Calculated properties

Q: What does PET-OMat-S (machine-learned potential) give for L21 Ni2ZnGe?
A: The volume is 12.3 Å³ per atom.

Task: estimate the PBEsol result for CsRbTl2BrCl5 (#44).
Answer: volume 34.7 Å³ per atom

Task: estimate the PBEsol result for Mn3InC (#221) (magnetic ordering: ferromagnetic).
Answer: ΔHf -0.02 eV per atom

Task: estimate the MACE-MPA-0 (machine-learned potential) result for MoSnSi (P3212) (-1% biaxial strain in the (0001) plane).
Answer: volume 16.1 Å³ per atom

Q: What does PET-OMAD-S (machine-learned potential) give for PtCoGeSi (#6) (biaxial ε∥ = +1.5%, (100) plane)?
A: The strain energy per atom is 4.785 meV/atom and the ⟨σ∥⟩ (tension positive) is 3.653 GPa.

Q: What does PBE+D3(BJ) give for ordered MoSe1.75S0.25 (#8)?
A: The calculated band gap is 0.71 eV.

Q: What does r2SCAN give for CdMgC2S6 (#148) (biaxial ε∥ = -0.5%, (0001) plane)?
A: The me* is 0.53 m₀.

Q: What does HSE06 give for TiSi3O8 (#143)?
A: The calculated direct band gap is 6.216 eV.

Task: estimate the MACE-MPA-0 (machine-learned potential) result for HfV3O8 (#47).
Answer: volume 11.0 Å³ per atom

Experiment gives unstrained ZrN (Fm-3m) a volume of 11.99 Å³/atom (diffraction).
Task: estimate the PBEsol result for rocksalt ZrN (-0.8% strain applied along the [110] axis).
Answer: volume 11.8 Å³ per atom

Measurements on unstrained ScAlO3 (Pnma) find a volume of 9.30 Å³/atom (293 K, diffraction).
Task: estimate the PBE result for ScAlO3 (#161) (biaxial ε∥ = +3%, (0001) plane).
Answer: volume 10.4 Å³ per atom

As measured, unstrained Sb (R-3m) has a volume of 29.96 Å³/atom (4 K, diffraction).
Q: What does SCAN give for rhombohedral Sb (#166) (+2.4% strain applied along the [0001] axis)?
A: The volume is 30.5 Å³ per atom.

Experiment gives NbS2 (2H, P63/mmc) at ambient pressure a band gap of 0 eV (a metal, no gap).
Task: estimate the LDA result for NbS2 (R3m) (at 8 GPa).
Answer: calculated band gap 0.00 eV

Task: estimate the rev-vdW-DF2 result for Ge4SSe2Te (#6) (+1.5% strain applied along the [010] axis).
Answer: calculated band gap 0.54 eV

Task: estimate the EAM (force field) result for CuZr (#221) (biaxial ε∥ = +3%, (111) plane).
Answer: volume 17.4 Å³ per atom

Q: What does PBEsol give for Ga3Al2P4As (Cm) (+3% uniaxial strain along [001]) (remark: doubtful)?
A: The me* is 0.35 m₀.

Task: estimate the PBE result for CrFeCuGa (P4mm) (at 12 GPa).
Answer: volume 12.0 Å³ per atom

Experimentally, unstrained BaAg2SnS4 (I222) has a volume of 24.78 Å³/atom (diffraction).
Task: estimate the r2SCAN result for BaAg2SnS4 (#23) (biaxial ε∥ = -0.5%, (001) plane).
Answer: volume 25.2 Å³ per atom

Q: What does PBE give for NaLaTi2O6 (P4/mmm)?
A: The ΔHf is -3.06 eV per atom.

Task: estimate the LDA result for TiSnSi2O8 (#143) (at 3 gigapascals).
Answer: volume 16.5 Å³ per atom

Task: estimate the rev-vdW-DF2 result for SnGe3S2Se2 (#6) (biaxial ε∥ = -1.6%, (001) plane).
Answer: longest Sn bond length in the first coordination shell 2.753 Å and out-of-plane strain normal to (001) 0.819 %

Task: estimate the r2SCAN result for Ru4Pt2NiAl7 (#99) (at 2 gigapascals).
Answer: lattice constant a 3.011 Å, cell length c 20.40 Å, mass density 9.360 g cm⁻³, mean nearest-neighbour (NN) spacing 2.545 Å, smallest first-neighbour distance of aluminum 2.477 Å and longest Al bond length in the first coordination shell 3.170 Å

Q: What does HSEsol give for ScCl3 (R-3)?
A: The calculated direct band gap is 5.231 eV.

In the lab, BN (F-43m) shows a volume of 5.91 Å³/atom (diffraction).
Task: estimate the rev-vdW-DF2 result for BN (Fmm2).
Answer: volume 8.9 Å³ per atom